* KNiIrCl6 in P312, neutral H interstitial, 27-atom cell: hybrid DFT (HSE06) computed widest gap near the Fermi level 3.418 eV, computed gap between filled and empty levels 3.418 eV, net spin moment of the cell 5 μB, largest spin moment on one atom 1.661 μB
* Al6AsSb5 in No. 5, phosphorus-for-antimony substitution (P_Sb) (site 2 of 3), 1 out of 20: hybrid DFT (HSE06) computed widest gap near the Fermi level 1.614 eV, computed gap between filled and empty levels 1.614 eV
* VTaO4 in No. 109, zirconium-for-tantalum substitution (Zr_Ta), 1 out of 6: hybrid DFT (HSE06) computed widest gap near the Fermi level 1.200 eV, computed gap between filled and empty levels 1.200 eV, net spin moment of the cell 11 μB, largest spin moment on one atom 1.863 μB
* InGaAl2S6 in R3, Hg substituting for Al (site 1 of 2), 1 in 6: optB88-vdW (remark: doubtful: the moment doesn't fit the electron count, so bands are partly filled on this k-mesh) computed widest gap near the Fermi level 1.067 eV, computed gap between filled and empty levels 0.000 eV
* NaSrVF6 in No. 149, neutral fluorine vacancy defect (Va_F), 27 atoms/cell: PBE0 (remark: doubtful) computed widest gap near the Fermi level 3.270 eV
* BaNi2P2O8 in R-3, Si substituting for P, 1 in 8: hybrid DFT (HSE06) (remark: not the ground state) computed widest gap near the Fermi level 4.280 eV, computed gap between filled and empty levels 0.555 eV, net spin moment of the cell 15 μB, largest spin moment on one atom 1.730 μB
* TiSn4S2Se8 in No. 156, neutral sulfur-on-selenium antisite defect (S_Se) (site 2 of 8), 60 atoms/cell: HSEsol+SOC (remark: doubtful: the cells may differ in a second way, such as a distortion that only some of them made, so their differences needn't come from the stated change) computed widest gap near the Fermi level 0.610 eV, computed gap between filled and empty levels 0.610 eV
* hexagonal YGaO3 in No. 185, tantalum-for-gallium substitution (Ta_Ga), 1 out of 6: r2SCANh computed widest gap near the Fermi level 2.104 eV, computed gap between filled and empty levels 2.052 eV
* HfSnO4 in No. 119: WC computed widest gap near the Fermi level 3.058 eV, computed gap between filled and empty levels 3.058 eV
* GdNiSb in No. 216, zirconium-for-gadolinium substitution (Zr_Gd), 1 out of 8: hybrid DFT (HSE06) computed widest gap near the Fermi level 0.258 eV, computed gap between filled and empty levels 0.000 eV, largest spin moment on one atom 6.920 μB
* SnSSe in No. 160, neutral selenium self-interstitial (Se_i), 24 atoms/cell: DFT (r2SCAN) computed widest gap near the Fermi level 0.266 eV, computed gap between filled and empty levels 0.000 eV; vs measured: SnSSe (alloy, P-3m1): band gap = 1.59 eV (nanostructure, diffuse reflectance)
* Sr2CrTaO6 in I4/m, Rb substituting for Sr, 1 in 8: hybrid DFT (HSE06) (remark: not the ground state) computed widest gap near the Fermi level 3.342 eV, computed gap between filled and empty levels 0.000 eV, net spin moment of the cell 11 μB, largest spin moment on one atom 2.408 μB